crystal  symmetry  case  functional  remark  result  observed
COS  R3m  at 0.5 GPa  HSEsol  -  calculated lowest direct band-gap energy E_dir 6.202 eV  -
Ru2CuAl6  C2/c, #15  -0.5% uniaxial strain along [010]  DFT-HSE06  -  atomic volume 16.5 Å³/atom  -
In2CN2O2  P63/mmc, #194  -  BEEF-vdW  -  CBM effective mass 0.40 m0  -
Rb4HfO4  I-42m, #121  -  G0W0+BSE  -  lowest direct exciton binding energy 1.180 eV; n_BSE(589 nm) 1.647  -
Mn5Ni  P-62m, #189  -  DFT-PBEsol  -  lowest optical phonon frequency at Γ (imaginary shown as negative) 193.8 cm⁻¹  -
Zn2SSe  P3m1  -  DFT-r2SCAN  -  atomic volume 21.1 Å³/atom  -
RhPtAgAl  F-43m, #216  at 10 GPa  DFT-r2SCAN  -  average DOS within approximately ±0.2 eV of the Fermi level 0.526 states/eV per atom; average electron speed at the Fermi level 4.858 10⁵ m/s  -
ordered GeS0.25Te0.75  R3m, #160  -  WC  doubtful: the gap is so narrow that the bands may be inverted  hole conductivity effective mass (directional harmonic mean) 0.084 m0  -
Fr2KAlCl6  Fm-3m, #225  -  DFT-HSE06  -  calculated lowest direct band-gap energy E_dir 5.899 eV; optical transition energy (median) 11.89 eV  -
HCl  Pnma, #62  -  HSE06+D3  doubtful: two programs disagree under rev-vdW-DF2  atomic volume 20.7 Å³/atom  HCl (Cmc21): volume 19.77 Å³/atom (diffraction)
PbMgS2  P3m1, #156  at 2 GPa  DFT-PBEsol  -  calculated electronic band gap 0.98 eV  -
PbCd4S3Se2  C2/m, #12  -  DFT-r2SCAN  -  calculated electronic band gap 0.68 eV  -
Zr4SnC2Sb  P-6m2, #187  at 9 GPa  DFT-r2SCAN  -  ΔV/V -5.632 %  -
Na2HI  P4/mmm  -  PBEsol+D3  -  transverse elastic wave velocity in the polycrystal 2.087 km s⁻¹; θD from the mean sound velocity 232.8 K  -
Hf5W4  I4/mmm, #139  -  PET-OMAD-S (machine-learned potential)  without LO-TO splitting  top zone-centre optical mode 168 cm⁻¹  -
Ti2CoCuAl4  R-3m, #166  -0.5% biaxial strain in the (11-20) plane  DFT-PBEsol  -  atomic volume 13.8 Å³/atom  -
Ba3ZnN2O  P4/mmm, #123  -  DFT-HSE06  -  a 4.098 Å; cell length c 9.190 Å; ρ 5.610 g/cc; average nearest-neighbor distance 2.282 Å  -
Ga3B5N6As2  Pmm2, #25  -  r2SCAN+D3(BJ)  -  average DOS within approximately ±0.4 eV of the Fermi level 0.203 states/eV per atom  -
Hf4CN3  Cmmm, #65  on the lattice of Ti4CN3  DFT-r2SCAN  -  average DOS within approximately ±0.2 eV of the Fermi level 0.213 states/eV per atom  -
VGeO4  Pmmm, #47  -  DFT-HSE06  -  net magnetic moment μ 0.17 Bohr magnetons per atom  -
V2C  Pnma  -  SevenNet-l3i5 (machine-learned potential)  -  shear modulus (VRH average) 78.25 GPa; Young's modulus (Voigt–Reuss–Hill average) 211.4 GPa; Poisson's ratio (Voigt–Reuss–Hill average) 0.351; aggregate compressional wave velocity VP 7.725 km s⁻¹; transverse elastic wave velocity in the polycrystal 3.700 km s⁻¹; θD from the mean sound velocity 556.5 K  VC0.5 (alloy, orthorhombic, Pbcn): Debye temperature 490 K (calorimetric)
NbRe2S3Se3  P3m1, #156  -  r2SCAN+D3(BJ)  -  atomic volume 19.6 Å³/atom  -
MnZn  P4/mmm, #123  -  DFT-r2SCAN  -  single-crystal elastic constant C12 29.64 GPa; single-crystal elastic constant C13 86.63 GPa; single-crystal elastic constant C33 108.0 GPa; single-crystal elastic constant C44 84.96 GPa; maximum local spin moment 3.877 μ_B; Poisson's ratio (Voigt–Reuss–Hill average) 0.290  Mn0.50Zn0.50 (alloy, β1, CsCl type, Pm-3m): ordered moment 3.4 μB (for Mn, canted, total Mn moment, neutron diffraction)
CaLa2PbO6  R-3, #148  on the lattice of CaLa2GeO6  HSE06+BSE  doubtful  lowest direct exciton binding energy 0.611 eV; n_BSE(589 nm) 2.174  -